Calculated properties

r2SCAN+D3(BJ) gives NbW2MoSe8 in Pmm2 (+1.5% biaxial strain in the (010) plane) a lattice parameter a of 3.392 Å, a b lattice parameter of 12.84 Å, a c lattice constant of 5.874 Å, a density ρ of 7.711 g/cm^3, an average nearest-neighbor distance ⟨dNN⟩ of 2.545 Å and a minimum distance from W to its nearest neighbors of 2.532 Å.
PBE+U gives Li₅CrSi₂O₈ in No. 5 a lattice parameter a of 7.313 Å, a b lattice parameter of 7.714 Å, a c lattice constant of 6.178 Å and a ∠(a, c) of the conventional cell of 91.00 degrees.
PBE predicts that Li₄Cl₃Br in No. 65 has a lattice parameter a of 7.412 Å, a b lattice parameter of 10.47 Å, a c lattice constant of 3.708 Å, a density ρ of 2.469 g/cm^3, an average nearest-neighbor distance ⟨dNN⟩ of 2.597 Å and a minimum distance from Cl to its nearest neighbors of 2.573 Å.
PBE+D3(BJ) gives WMoS₃Se in No. 156 a lattice parameter a of 3.183 Å, a c lattice constant of 12.26 Å, a density ρ of 7.022 g/cm^3, an average nearest-neighbor distance ⟨dNN⟩ of 2.426 Å, a minimum distance from W to its nearest neighbors of 2.406 Å and a maximum distance from W to its first-shell neighbors of 2.525 Å.
PBE gives Ni₂GeSi in No. 31 (uniaxially strained by +2.4% along [001]) a lattice parameter a of 3.340 Å, a b lattice parameter of 5.334 Å, a c lattice constant of 5.879 Å, a density ρ of 6.917 g/cm^3, an average nearest-neighbor distance ⟨dNN⟩ of 2.329 Å and a minimum distance from Ge to its nearest neighbors of 2.371 Å.
r2SCAN predicts that Cd₂SeTe in No. 123 (at p = 1.5 GPa) has a lattice parameter a of 4.141 Å, a c lattice constant of 5.866 Å, a density ρ of 7.123 g/cm^3, an average nearest-neighbor distance ⟨dNN⟩ of 2.928 Å and a mean distance d_avg of the 6 nearest atoms from the Cd site of 2.930 Å.
PBE predicts that FeCoMn₂ in No. 216 ((111) biaxial strain, ε = -1%) has a lattice parameter a of 5.647 Å, a density ρ of 8.288 g/cm^3, an average nearest-neighbor distance ⟨dNN⟩ of 2.435 Å, a minimum distance from Mn to its nearest neighbors of 2.434 Å, a maximum distance from Mn to its first-shell neighbors of 2.478 Å and an ε⊥ (normal to the (111) plane) of 0.612 %.
PBEsol gives Ga₂AlAs₃ in No. 156 ((0001) biaxial strain, ε = -1.5%) a lattice parameter a of 3.949 Å, a c lattice constant of 19.76 Å, a density ρ of 4.866 g/cm^3, an average nearest-neighbor distance ⟨dNN⟩ of 2.431 Å, a minimum distance from Al to its nearest neighbors of 2.431 Å and a maximum distance from Al to its first-shell neighbors of 2.457 Å.
PBE gives Li5SbO5 in C2/m a lattice parameter a of 9.790 Å, a b lattice parameter of 4.060 Å, a c lattice constant of 5.858 Å, a density ρ of 3.567 g/cm^3, an average nearest-neighbor distance ⟨dNN⟩ of 1.984 Å and a ∠(a, c) of the conventional cell of 109.0 degrees. Experimentally, Li5SbO5 (C2/m) has a = 9.724, b = 3.984, c = 5.792 Å (powder neutron diffraction, on the paper's own axes).
PBE gives chalcopyrite CuInS2 in I-42d a lattice parameter a of 5.578 Å, a c lattice constant of 11.24 Å, a density ρ of 4.606 g/cm^3 and an average nearest-neighbor distance ⟨dNN⟩ of 2.378 Å. As measured, it has a = 5.528, c = 11.08 Å (chalcopyrite, 298 K) and a density of 4.75 g/cm³ (chalcopyrite).
PBEsol gives VCr₃Si₄ in No. 146 a lattice parameter a of 6.461 Å, a c lattice constant of 7.992 Å, a density ρ of 5.504 g/cm^3, an average nearest-neighbor distance ⟨dNN⟩ of 2.308 Å, a minimum distance from Si to its nearest neighbors of 2.285 Å and a maximum distance from Si to its first-shell neighbors of 2.867 Å.
PBEsol gives RuCo in No. 8 (uniaxially strained by -4.5% along [001]) a lattice parameter a of 11.18 Å, a b lattice parameter of 2.581 Å, a c lattice constant of 4.890 Å, a density ρ of 11.57 g/cm^3, an average nearest-neighbor distance ⟨dNN⟩ of 2.417 Å and a minimum distance from Co to its nearest neighbors of 2.399 Å.
PBE predicts that InAl2N3 in P3m1 (+2% uniaxial strain along [11-20]) has a lattice parameter a of 3.253 Å, a c lattice constant of 8.060 Å, a density ρ of 4.677 g/cm^3, an average nearest-neighbor distance ⟨dNN⟩ of 1.935 Å, a minimum distance from Al to its nearest neighbors of 1.871 Å and a maximum distance from Al to its first-shell neighbors of 1.989 Å.
r2SCAN gives InAlB₂N₄ in No. 6 a lattice parameter a of 4.985 Å, a b lattice parameter of 2.753 Å, a c lattice constant of 6.117 Å, a density ρ of 4.441 g/cm^3, an average nearest-neighbor distance ⟨dNN⟩ of 1.614 Å and a ∠(a, c) of the conventional cell of 102.2 degrees.
r2SCAN predicts that tetragonal dimolybdenum nitride ((001) biaxial strain, ε = +2%) has a lattice parameter a of 4.348 Å, a c lattice constant of 7.770 Å, a density ρ of 9.311 g/cm^3, an average nearest-neighbor distance ⟨dNN⟩ of 2.074 Å, a minimum distance from N to its nearest neighbors of 2.074 Å and a maximum distance from N to its first-shell neighbors of 2.178 Å. Experiment gives unstrained Mo2N (tetragonal, I41/amd) a = 4.21, c = 8.06 Å. Experiment gives unstrained Mo2N (β, tetragonal, I41/amd) a density of 9.3 g/cm³.
PBEsol gives Ti₂TaVGe₂Si₆ in No. 5 (uniaxially strained by -2% along [010]) a lattice parameter a of 8.576 Å, a b lattice parameter of 8.068 Å, a c lattice constant of 4.773 Å, a density ρ of 6.450 g/cm^3, an average nearest-neighbor distance ⟨dNN⟩ of 2.525 Å and a minimum distance from Si to its nearest neighbors of 2.494 Å.
PBEsol gives CuGaSTe in No. 39 a lattice parameter a of 7.996 Å, a b lattice parameter of 7.967 Å, a c lattice constant of 11.33 Å, a density ρ of 5.390 g/cm^3 and an average nearest-neighbor distance ⟨dNN⟩ of 2.378 Å.
PBE predicts that Li₂CuW₂O₈ in No. 2 (uniaxially strained by +3% along [100]) has a lattice parameter a of 5.245 Å, a b lattice parameter of 5.454 Å, a c lattice constant of 5.938 Å, a density ρ of 6.374 g/cm^3, an average nearest-neighbor distance ⟨dNN⟩ of 1.885 Å and a minimum distance from Li to its nearest neighbors of 2.017 Å. Experiment gives Li2CuW2O8 (P-1) a = 4.962, b = 5.492, c = 5.884 Å (powder XRD, on the paper's own axes).
r2SCAN+rVV10 predicts that Al₂B₂N₃P in No. 187 has a lattice parameter a of 3.196 Å, a c lattice constant of 13.83 Å, a density ρ of 2.016 g/cm^3 and an average nearest-neighbor distance ⟨dNN⟩ of 1.845 Å.
r2SCAN predicts that BaSi₆N₈ in No. 44 ((100) biaxial strain, ε = -0.5%) has a lattice parameter a of 7.959 Å, a b lattice parameter of 9.306 Å, a c lattice constant of 4.816 Å, a density ρ of 3.891 g/cm^3, an average nearest-neighbor distance ⟨dNN⟩ of 1.780 Å and a minimum distance from Si to its nearest neighbors of 1.664 Å. When BaSi6N8 (Imm2) is measured, a = 7.932, b = 9.344, c = 4.836 Å (powder X-ray diffraction, on the paper's own axes).
PBE predicts that Li₄CuCoO₄ in No. 10 has a lattice parameter a of 5.284 Å, a b lattice parameter of 2.812 Å, a c lattice constant of 6.677 Å, a density ρ of 3.723 g/cm^3, an average nearest-neighbor distance ⟨dNN⟩ of 1.942 Å and a ∠(a, c) of the conventional cell of 105.6 degrees.
PBE+U predicts that Na₃Mn₂Ag₂O₆ in No. 162 has a lattice parameter a of 5.612 Å and a c lattice constant of 6.275 Å.
LDA predicts that RuAgO₃ in No. 227 has a lattice parameter a of 9.887 Å, a density ρ of 7.063 g/cm^3 and an average nearest-neighbor distance ⟨dNN⟩ of 2.012 Å.
PBE gives KLiTe in No. 129 ((001) biaxial strain, ε = -1%) a lattice parameter a of 4.795 Å, a c lattice constant of 7.834 Å, a density ρ of 3.202 g/cm^3, an average nearest-neighbor distance ⟨dNN⟩ of 3.094 Å, a minimum distance from K to its nearest neighbors of 3.558 Å and a maximum distance from K to its first-shell neighbors of 3.632 Å. Measurements on unstrained KLiTe (P4/nmm) find a = 4.839 Å (Guinier X-ray powder diffraction).